DFT results

MACE-MPA-0 (machine-learned potential) predicts that ScRe6Ge6 [P6/mmm, No. 191] (remark: without LO-TO splitting) has a maximum zone-center phonon frequency (no LO-TO splitting) of 273 cm-1.

PBE predicts that rock-salt ScN ((001) biaxial strain, ε = -1%) (remark: without LO-TO splitting) has a maximum zone-center phonon frequency (no LO-TO splitting) of 317 cm-1. Experimentally, ScN (Fm-3m) has a highest zone-centre phonon of 340.7 cm⁻¹ (film, spectroscopic ellipsometry).

SevenNet-l3i5 (machine-learned potential) predicts that In2AsSb [P-4m2, No. 115] (under an applied pressure of 4.5 GPa) (remark: without LO-TO splitting) has a maximum zone-center phonon frequency (no LO-TO splitting) of 204 cm-1.

PET-OMAD-S (machine-learned potential) predicts that ZrTaAl2 [P4/mmm] (remark: without LO-TO splitting) has a maximum zone-center phonon frequency (no LO-TO splitting) of 307 cm-1.

MACE-MPA-0 (machine-learned potential) gives InSb [P63mc, No. 186] (using the GaSb cell parameters) (remark: without LO-TO splitting) a maximum zone-center phonon frequency (no LO-TO splitting) of 227 cm-1. In the lab, unstrained InSb (zinc blende, F-43m) shows a highest zone-centre phonon of 180 cm⁻¹ (Raman spectroscopy).

PET-MAD-S 1.6 (machine-learned potential) predicts that B2 RuAl (under an applied pressure of 6 GPa) (remark: without LO-TO splitting) has a maximum zone-center phonon frequency (no LO-TO splitting) of 340 cm-1.

PBEsol predicts that MgZnHf2O6 [R3] (remark: without LO-TO splitting) has a maximum zone-center phonon frequency (no LO-TO splitting) of 657 cm-1.

SCC-DFTB (tight binding) predicts that hexagonal diamond (C) (remark: without LO-TO splitting) has a maximum zone-center phonon frequency (no LO-TO splitting) of 1422 cm-1. Experiment gives C (diamond, Fd-3m) a highest zone-centre phonon of 1332 cm⁻¹ (single crystal, Raman).

MACE-MPA-0 (machine-learned potential) gives LaYTe3 [P3m1, No. 156] (remark: without LO-TO splitting) a maximum zone-center phonon frequency (no LO-TO splitting) of 146 cm-1.

PET-OMat-S (machine-learned potential) gives Mn2FeTe3 [R-3c] (remark: without LO-TO splitting) a maximum zone-center phonon frequency (no LO-TO splitting) of 170 cm-1.

PBE gives WTeO6 [P4mm] (remark: without LO-TO splitting) a maximum zone-center phonon frequency (no LO-TO splitting) of 955 cm-1.

SevenNet-l3i5+D3(BJ) (machine-learned potential) gives HgBrI [P-4m2, No. 115] (remark: without LO-TO splitting) a maximum zone-center phonon frequency (no LO-TO splitting) of 140 cm-1. When HgBrI (alloy, Cmc21) is measured, the highest zone-centre phonon is 226 cm⁻¹ (Raman spectroscopy).